Crystal, Space group, Method, Theoretical electronic band gap [eV], experiment
ScCu3Ga2, "P6_3/mmc, no. 194", r2SCAN meta-GGA, 0.00, -
La2AsCl2, "R-3m, no. 166", DFT-LDA, 0.00, -
As2Te2Se, "C2/m, no. 12", HSE06 hybrid DFT, 1.01, As2Te2Se (amorphous): optical gap = 0.89 eV (optical absorption edge)
ZnGa2GeN4, "Pmn2_1, no. 31", evGW0, 3.64, "ZnGa2GeN4 (alloy, P63mc): band gap = 3.02 eV"
ordered In0.5Al1.5S3, "R3, no. 146", HSE06 hybrid DFT, 3.15, -
HfB2O5, "P2_1/c, no. 14", HSE06 hybrid DFT, 6.27, -
LaInO3, R-3, HSE06 hybrid DFT, 4.48, -
Ni3ZnAl2, P4/mmm, r2SCAN meta-GGA, 0.00, -
SnMo2O8, "C2, no. 5", HSE06 hybrid DFT, 2.64, -
Cs2SnP2, "Ibam, no. 72", HSE06 hybrid DFT, 2.09, -
TaCu3Po4, "P3m1, no. 156", HSE06 hybrid DFT, 0.00, -
LiMgZnNb3N6, C2, r2SCAN meta-GGA, 0.00, -